triclinic C7H6N6O2 in P-1; r²SCAN+rVV10; volume per atom 9.9 Å³ per atom [expt.: volume 10.58 Å³/atom (295 K, diffraction)]
tetragonal Cr3NiRh4 intermetallic in I4/mmm; r2SCAN; volume per atom 13.2 Å³ per atom
triclinic In7Ga3 intermetallic in P-1; r2SCAN; volume per atom 24.6 Å³ per atom
monoclinic potassium copper fluoride (KCu4F8) in C2/m; r2SCAN; volume per atom 16.6 Å³ per atom
YSeF in P-6m2; r2SCAN; volume per atom 18.3 Å³ per atom [expt.: YSeF (Pnma): volume 21.28 Å³/atom (diffraction)]
ScHfS3 in P21/m; r2SCAN; volume per atom 21.0 Å³ per atom
monoclinic In2GeTe6 in C2/c; r²SCAN+rVV10; volume per atom 37.6 Å³ per atom
orthorhombic KP4N7 in Pmn21; r2SCAN; volume per atom 11.7 Å³ per atom
Ca2Au2Sb in Immm; r²SCAN+rVV10; volume per atom 24.3 Å³ per atom
triclinic sodium manganese indium sulfide (Na3Mn2InS6) in P-1; r2SCAN; volume per atom 19.6 Å³ per atom
monoclinic calcium palladium germanide (CaPd3Ge2) in C2/m; r2SCAN; volume per atom 17.7 Å³ per atom
monoclinic rubidium potassium protactinium iodide (RbK2PaI8) in P2/m; r²SCAN+rVV10; volume per atom 46.6 Å³ per atom
Ca2SiTe4 in Pnma; r²SCAN+rVV10; volume per atom 35.1 Å³ per atom
hexagonal zinc manganese nitride (ZnMn3N2) in P63/mmc; r2SCAN; volume per atom 11.0 Å³ per atom
triclinic Fe2Rh7Pt2 intermetallic in P-1; r2SCAN; volume per atom 13.8 Å³ per atom
ZrTiPd in Amm2; r2SCAN; volume per atom 18.1 Å³ per atom
Y2Pd2Sn in C2/c; r2SCAN; volume per atom 21.9 Å³ per atom
trigonal GdSiI in P-3m1; r²SCAN+rVV10; volume per atom 27.8 Å³ per atom
monoclinic lithium cerium zirconium selenide (Li3Ce2ZrSe6) in C2/m; r2SCAN; volume per atom 23.9 Å³ per atom
pyrochlore Lu2Ir2O7; r2SCAN; volume per atom 11.6 Å³ per atom
orthorhombic strontium silicide (Sr5Si6) in Cmmm; r2SCAN; volume per atom 26.3 Å³ per atom
MgInRhO4 in P4122; r2SCAN; volume per atom 11.7 Å³ per atom
CaCd2ZnO4 in P2/m; r2SCAN; volume per atom 12.4 Å³ per atom
monoclinic lead yttrium cobalt oxide (PbY2CoO6) in P21/c; r²SCAN+U; volume per atom 12.7 Å³ per atom